DFT results

- MoIn2SbO8 (Cmmm): HSE06 hybrid DFT (remark: not the ground state) calculated electronic band gap 2.1 eV
- BiSBr (P2_1/m), -0.8% biaxial strain in the (100) plane: SCAN+rVV10 volume per atom 30 Å³ per atom [experiment: unstrained BiSBr (Pnma): volume 26.00 Å³/atom (diffraction)]
- V2CuGa (Pmmm): r2SCAN meta-GGA (remark: without LO-TO splitting) highest-frequency Γ mode without LO–TO splitting 295 cm-1
- Bi3InSe6 (R3m): r²SCAN+D3(BJ) E_f -0.5 eV atom⁻¹